Computed values

monoclinic SnWS3Se (space group C2/m) / r2SCAN+D3(BJ) / density: 6.117 g/cm³ / mean distance to the nearest neighbour: 2.457 Å / lattice constant a: 24.87 Å / lattice constant b: 3.402 Å / lattice constant c: 6.320 Å / β of the conventional cell: 104.1 °
rhombohedral MgAlInSiO6 (space group R3) / PBEsol / formation energy: -2.60 eV/atom
cubic intermetallic RuVCoGa (space group F-43m) / MACE-MPA-0 (machine-learned potential) / volume: 12.8 Å³/atom
tetragonal intermetallic Zr5Cu3 (space group P4/mmm), +1.5% biaxial strain parallel to (001), zero out-of-plane strain / LAK / density of states within about 0.2 eV of the Fermi level: 0.857 states/eV per atom
SrRuO3 (space group I4/mcm), +2.4% biaxial strain in the (100) plane / r2SCAN / volume: 12.5 Å³/atom; vs expt.: unstrained SrRuO3 (Pnma): volume = 12.08 Å³/atom (diffraction)
C3Cl3N3 (space group C2/c) / rVV10 / formation energy: -0.07 eV/atom
MnFe3Ni12 (space group P4/mmm) / r2SCAN / density: 8.797 g/cm³ / mean distance to the nearest neighbour: 2.475 Å / lattice constant a: 3.522 Å / lattice constant c: 14.10 Å / mean distance from the Fe site to its 12 nearest neighbours: 2.484 Å
monoclinic ordered BaN3I0.5Br0.5 (space group Pm) / PET-MAD-S 1.6 (machine-learned potential) / shear modulus (Hill average): 16.37 GPa / Young's modulus (Hill average): 41.99 GPa / Poisson's ratio (Hill average): 0.283 / longitudinal speed of sound in a polycrystal: 3.549 km/s / transverse speed of sound in a polycrystal: 1.953 km/s / elastic Debye temperature: 231.7 K
rhombohedral Y2AsPO6 (space group R3m) / PBEsol / volume: 16.9 Å³/atom
C7H6ClNO4S (space group P-1), -1% uniaxial strain along [001] / HSE12 (remark: doubtful: the cell may not be fully relaxed) / calculated smallest direct gap: 4.001 eV
monoclinic ordered Zr0.5Ti0.5SeS (space group P2/m) / HSE06+D3 / shortest distance from Se to its first shell of neighbours: 2.559 Å / longest distance from Se to its first shell of neighbours: 2.662 Å
orthorhombic ordered Cd0.5Hg0.5S0.5Se0.5 (space group Ima2) / B3LYP / calculated smallest direct gap: 1.131 eV
tetragonal intermetallic Ca5Au4Tl (space group P4/mmm) / PBEsol / formation energy: -0.69 eV/atom
OsRhPtNi (space group Pmmm), on the lattice of FeRhPtNi / PBEsol / density of states within about 0.2 eV of the Fermi level: 1.423 states/eV per atom / mean Fermi velocity: 3.101 10⁵ m/s / largest spin moment on one atom: 0.000 μB
orthorhombic silver(I) dicyanamide (AgC2N3) (space group Cmcm) / rVV10 / formation energy: 0.32 eV/atom
tetragonal intermetallic Mg2Sc2Ta (space group I4/mmm) / revTPSS / density of states within about 0.2 eV of the Fermi level: 0.997 states/eV per atom
Ta3Nb7 (space group C2/m), +1% biaxial strain in the (010) plane / HSE06 / calculated band gap: 0.00 eV
tetragonal lanthanum yttrium indium oxide LaYIn2O6 (space group P4/mmm) / GW (G0W0 from HSE06) / calculated band gap: 3.26 eV
rhombohedral lead indium oxide Pb3In4O9 (space group R32) / EV93 / mean electron effective mass: 0.65 m_e
orthorhombic palladium germanide Pd3Ge (space group Pmmn) / PBEsol / formation energy: -0.36 eV/atom
FePdMg2N (space group P4/mmm) / r2SCAN / net magnetic moment: 0.61 μB/atom
trigonal indium titanium fluoride In2TiF6 (space group P-3m1), under uniaxial strain of +2.4% in the [1-100] direction / N12-SX / calculated smallest direct gap: 3.866 eV
In2Al5P3As4 (space group R3m) / PET-OMat-S (machine-learned potential) (remark: without LO-TO splitting) / highest zone-center phonon frequency: 433 cm-1
cubic intermetallic VCd3 (space group Pm-3m), uniaxially strained by -1.5% along [110], zero transverse strain / AM05 (remark: not the ground state; doubtful: the run may have ended in a false, metastable or unconverged electronic or spin state) / density of states within about 0.2 eV of the Fermi level: 1.125 states/eV per atom / mean Fermi velocity: 2.475 10⁵ m/s / spin polarisation near the Fermi level: 16.89 % / largest spin moment on one atom: 1.944 μB / energy relative to the unstrained cell: 4.119 meV/atom / uniaxial stress, positive in tension: -1.207 GPa